{"compound": "Al2Te3", "space_group": "I41md", "method": "mBEEF", "theoretical lowest direct bandgap [eV]": 2.518, "measured": "Al2Te3 (wurtzite, P63mc): optical gap 2.2 eV (300 K)"}
{"compound": "rhombohedral SnPS3", "space_group": "R-3, rhombohedral", "method": "TPSSh", "theoretical lowest direct bandgap [eV]": 2.394}
{"compound": "monoclinic Sn4Se3SC4N4F4", "space_group": "Pm, monoclinic", "system": "(001) in-plane biaxial strain of -0.75%", "method": "evGW0@r²SCAN", "theoretical lowest direct bandgap [eV]": 4.603}
{"compound": "rhombohedral C3I3Sb3", "space_group": "R-3c, rhombohedral", "system": "at 3 gigapascals", "method": "LDA", "theoretical lowest direct bandgap [eV]": 0.841}
{"compound": "tetragonal Al2SiSe", "space_group": "I-42d, tetragonal", "system": "at 4 gigapascals", "method": "r2SCAN", "theoretical lowest direct bandgap [eV]": 1.561}
{"compound": "orthorhombic In4GaB2P7", "space_group": "Imm2, orthorhombic", "system": "(010) in-plane biaxial strain of +2%", "method": "PBEsol", "theoretical lowest direct bandgap [eV]": 0.192}
{"compound": "orthorhombic CsPbBr3 (cesium lead bromide)", "space_group": "Cmcm, orthorhombic", "system": "ε = +2% along [100], all other strain components zero", "method": "WC", "theoretical lowest direct bandgap [eV]": 2.748}
{"compound": "Rb3KZn2Pb2", "space_group": "Pm", "method": "CAM-B3LYP", "theoretical lowest direct bandgap [eV]": 2.913}
{"compound": "delafossite CuAlO2", "space_group": "R-3m, rhombohedral", "system": "under uniaxial strain of +2% in the [0001] direction", "method": "r²SCAN0", "theoretical lowest direct bandgap [eV]": 4.989}
{"compound": "trigonal RbAgSiBr6", "space_group": "P312, trigonal", "method": "LDA", "theoretical lowest direct bandgap [eV]": 1.392}
{"compound": "rhombohedral PbSnO3 (lead tin oxide)", "space_group": "R-3, rhombohedral", "system": "keeping the CaSnO3 lattice", "method": "AM05", "theoretical lowest direct bandgap [eV]": 1.934, "measured": "unstrained PbSnO3 (Fd-3m): band gap 2.8 eV (powder, UV-vis diffuse reflectance)"}
{"compound": "tetragonal Ga4BP5", "space_group": "I-4m2, tetragonal", "method": "HSE06", "theoretical lowest direct bandgap [eV]": 1.422}
{"compound": "cubic La-Cu-Bi compound La3Cu3Bi4", "space_group": "I-43d, cubic", "system": "under uniaxial strain of +1% in the [110] direction", "method": "PBEsol", "theoretical lowest direct bandgap [eV]": 0.344}
{"compound": "PbCd3S4", "space_group": "Pm", "system": "+2.25% biaxial strain in the (001) plane, other dimensions held", "method": "LC-ωPBE", "theoretical lowest direct bandgap [eV]": 7.178}
{"compound": "tetragonal CaHfNb2O8 (calcium hafnium niobium oxide)", "space_group": "I-4m2, tetragonal", "method": "r2SCAN", "theoretical lowest direct bandgap [eV]": 3.865}
{"compound": "monoclinic AgSbS16F6", "space_group": "C2/c, monoclinic", "system": "at 0.5 gigapascals", "method": "DD-r²SCANH", "theoretical lowest direct bandgap [eV]": 4.477}
{"compound": "Zn6S2Te3Se", "space_group": "P1", "system": "at 4 GPa", "method": "HSE06", "theoretical lowest direct bandgap [eV]": 2.421}
{"compound": "trigonal PbMgS2 (lead magnesium sulfide)", "space_group": "P3m1, trigonal", "system": "at 2 gigapascals", "method": "HSE06@PBE", "theoretical lowest direct bandgap [eV]": 2.119}
{"compound": "trigonal Rb2Sn2PBi", "space_group": "P3m1, trigonal", "method": "TPSSh", "theoretical lowest direct bandgap [eV]": 0.278}
{"compound": "monoclinic ZnAl2ZrN4 (zinc aluminum zirconium nitride)", "space_group": "Pm, monoclinic", "method": "HSE06@PBE", "theoretical lowest direct bandgap [eV]": 3.804}
{"compound": "chalcopyrite ZnGeP2", "system": "under uniaxial strain of +3% in the [110] direction", "method": "MS-PBEl", "theoretical lowest direct bandgap [eV]": 1.401, "measured": "unstrained ZnGeP2 (chalcopyrite, I-42d): smallest direct gap 2.37 eV (300 K, A transition, pseudodirect material)"}
{"compound": "monoclinic ordered ZnSi0.25Ge0.75O3", "space_group": "Cm, monoclinic", "system": "(010) in-plane biaxial strain of +3%", "method": "r²SCANh", "theoretical lowest direct bandgap [eV]": 4.433}
{"compound": "monoclinic Na6Si2O7", "space_group": "P2/c, monoclinic", "system": "keeping the Ag6Si2O7 lattice", "method": "GW (G₀W₀@r²SCAN)", "theoretical lowest direct bandgap [eV]": 6.061}
{"compound": "Ga2F3", "space_group": "C2/m", "method": "GW (G₀W₀@r²SCAN)", "theoretical lowest direct bandgap [eV]": 4.511, "median optical transition energy E_med [eV]": 7.575}
{"compound": "anatase TiO2", "space_group": "I4_1/amd, tetragonal", "system": "[001], [110] shear strain component = +0.75%", "method": "HSE06", "theoretical lowest direct bandgap [eV]": 4.021, "E_strained − E_unstrained [meV per atom]": 0.110, "shearing stress [GPa]": 0.382, "measured": "unstrained TiO2 (anatase, I41/amd): smallest direct gap 3.98 eV (experiment quoted from earlier work)"}
{"compound": "monoclinic Ca6SSe3Te2", "space_group": "C2/m, monoclinic", "method": "HSE06", "theoretical lowest direct bandgap [eV]": 2.707}
{"compound": "Cs2NaScCl6 double perovskite", "method": "DD-r²SCANH", "theoretical lowest direct bandgap [eV]": 7.701}
{"compound": "tetragonal ZnLi2SiTe4", "space_group": "I-42m, tetragonal", "method": "r²SCANh", "theoretical lowest direct bandgap [eV]": 1.814}
{"compound": "C4H10F4SiS2", "space_group": "P21/c", "method": "rVV10", "theoretical lowest direct bandgap [eV]": 4.995}
{"compound": "orthorhombic C4H6I2N2Zn", "space_group": "Cmcm, orthorhombic", "system": "at 8 gigapascals", "method": "DD-PBE0+SOC", "theoretical lowest direct bandgap [eV]": 4.929}
{"compound": "Ba2CdSe2F2", "space_group": "P-4m2", "method": "TASK", "theoretical lowest direct bandgap [eV]": 3.284}
{"compound": "TiSn2S6", "space_group": "P-31m", "method": "HSEsol", "theoretical lowest direct bandgap [eV]": 1.094}